{"formula": "Be2Zn6S6TeSe", "sg": "Pm", "case": "Bi substituting for S (site 4 of 6), 1 in 12", "xc": "PET-OMat-S (machine-learned potential)", "substitution energy E_sub [eV]": 3.51}
{"formula": "ordered ZnSe0.25S0.75", "sg": "P-43m, cubic", "xc": "SCAN", "atomic volume [A^3/atom]": 20.1}
{"formula": "MnBaGe(100) surface", "sg": "P4/nmm, tetragonal", "case": "3.9 Å film", "xc": "DFT-LDA", "remark": "doubtful: this method may have relaxed the cell to another structure than the given one", "E_surf [J/m²]": 1.03}
{"formula": "zinc-blende CuCl", "sg": "F-43m", "case": "(110) surface, 5.6 Å film", "xc": "PET-OMat-S (machine-learned potential)", "E_surf [J/m²]": -0.04}
{"formula": "SnGe2Se2Te", "sg": "P3m1, trigonal", "xc": "MACE-MPA-0 (machine-learned potential)", "formation enthalpy [eV/atom]": -0.25}
{"formula": "InAlSc2N4", "sg": "Pmmm, orthorhombic", "xc": "GGA-PBE", "remark": "doubtful: it includes the strain energy of another functional's geometry", "energy of mixing ΔE_mix (reference states: Sc3InN4 and Al3InN4, both in space group Pmmm) [meV per atom]": 38.65}
{"formula": "antifluorite Rh2P", "xc": "GGA-PBEsol", "mean density of states in a window of roughly ±0.2 eV centred on EF [states/eV per atom]": 0.306, "mean carrier speed at the Fermi energy [10⁵ m/s]": 8.845}
{"formula": "Ti2SrBaTe6", "sg": "P-6m2, hexagonal", "xc": "r2SCAN meta-GGA", "ρ [g/cm3]": 5.628, "average nearest-neighbour interatomic distance [Å]": 2.983, "a [Å]": 7.645, "lattice parameter c [Å]": 6.333, "mean nearest-neighbour (NN) distance of barium for a coordination number of 12 [Å]": 3.823, "mean nearest-neighbour (NN) distance of strontium for a coordination number of 12 [Å]": 3.820}
{"formula": "ordered Ge0.5Si0.5O2", "sg": "C2221, orthorhombic", "xc": "HSE06@PBE", "calculated band gap [eV]": 6.09}
{"formula": "SnSi5C6", "sg": "P3m1, trigonal", "case": "neutral C-on-Si antisite (C_Si) (site 4 of 5), 36-atom cell", "xc": "GGA-PBE", "calculated width of the largest electronic gap close to EF [eV]": 0.610, "calculated energy separation between the highest filled and lowest empty states [eV]": 0.610}
{"formula": "FeB-type TiSi(010) surface", "sg": "Pnma, orthorhombic", "case": "3.6 Å film", "xc": "GGA-PBE", "remark": "doubtful", "E_vac − EF [eV]": 4.29}
{"formula": "Nb4KO5F", "sg": "P4/mmm, tetragonal", "case": "N on the O site (N_O) (4-fold site), 1 in 15", "xc": "r2SCAN meta-GGA", "a [Å]": 4.156, "lattice parameter c [Å]": 8.391, "average distance from the impurity site to the 4 nearest atoms [Å]": 2.047, "ΔV_atom/V_atom [%]": -0.075}
{"formula": "PbZn3", "sg": "Pm-3m, cubic", "xc": "MACE-MPA-0 (machine-learned potential)", "highest phonon frequency at q = 0 for the cell used in the calculation [cm-1]": 96.42}
{"formula": "ordered NiGe0.5Si0.5(110) surface", "sg": "Pmm2, orthorhombic", "case": "4.6 Å film", "xc": "r2SCAN meta-GGA", "remark": "doubtful: it includes the strain energy of another functional's geometry", "E_surf [J/m²]": 0.94}
{"formula": "ordered Sn0.5Ge0.5Se2", "sg": "P2/m, monoclinic", "case": "isolated sheet, 3 layers", "xc": "optB86b-vdW", "remark": "doubtful", "mean density of states in a window of roughly ±0.2 eV centred on EF [states/eV per atom]": 0.124}
{"formula": "L12 Ir3Hf", "xc": "r2SCAN meta-GGA", "a [Å]": 3.942, "experiment": "a = 3.926 Å (diffraction)"}